r²SCAN run on HfZr2NiSi4 (Pm), -1.5% biaxial strain parallel to (010) finished: electronic DOS in a window of about ±0.2 eV centered on the Fermi energy = 0.473 states/eV per atom, strain energy per atom = 4.187 meV/atom, ⟨σ∥⟩ (tension positive) = -2.797 GPa
LDA run on Sc2Ru6C (Fm-3m) finished: mean atomic volume = 13.4 Å³ per atom
PBEsol+DMFT run on VHf3S4Te4 (P3m1), [11-20]–[0001] shear strain: +2.4% finished: largest persistent d-electron local moment in the paramagnet = 1.239 Bohr magnetons, largest instantaneous d-shell moment m_inst = 2.216 Bohr magnetons, ratio of the quasiparticle effective mass to the band mass = 2.080
PBEsol run on Pd5Cu3 (I4mm), lattice fixed to that of Ag5Cu3 finished: bulk modulus B = 112 GPa
r²SCAN+rVV10 run on C8H6O4 (P-1), pressure: 4 GPa finished: mean atomic volume = 7.8 Å³ per atom [experiment: C8H6O4 (P-1) at ambient pressure: volume 9.85 Å³/atom (298 K, diffraction)]
LDA run on CrF6 (R-3), +1.5% biaxial strain parallel to (11-20) finished: strain energy per atom = 0.835 meV/atom, ⟨σ∥⟩ (tension positive) = 0.761 GPa
r²SCAN run on RbKIn2P2O (I4mm) finished: electronic DOS in a window of about ±0.2 eV centered on the Fermi energy = 0.364 states/eV per atom
r²SCAN+D3(BJ) run on Nb3Te2 (I4/mmm), under uniaxial strain of +0.75% in the [110] direction finished: mean lateral strain ε_lat = -0.180 %
PBEsol run on K2HfHF5 (Amm2), pressure: 4 GPa finished: absorption edge at α = 10 μm⁻¹ = 5.393 eV, R at 589 nm = 6.465 %, index of refraction n for 589 nm light = 1.682, extinction coefficient k at 589 nm = 0.000, index of refraction n for 193 nm light = 1.466, extinction coefficient k at 193 nm = 0.216
r²SCAN run on Ti2Pt3 (Cmcm), under uniaxial strain of +2.4% in the [001] direction finished: electronic DOS in a window of about ±0.2 eV centered on the Fermi energy = 0.581 states/eV per atom, strain energy per atom = 6.675 meV/atom, uniaxial stress (tension positive) = 5.805 GPa
PBEsol run on CaCoNi2Ga4 (R-3m), +0.75% biaxial strain parallel to (10-10) finished: mean atomic volume = 15.5 Å³ per atom
PET-MAD-S 1.6 (machine-learned potential) run on WMo5N3 (P3m1), +3% biaxial strain parallel to (0001) finished: strain energy per atom = 27.95 meV/atom, ⟨σ∥⟩ (tension positive) = 12.38 GPa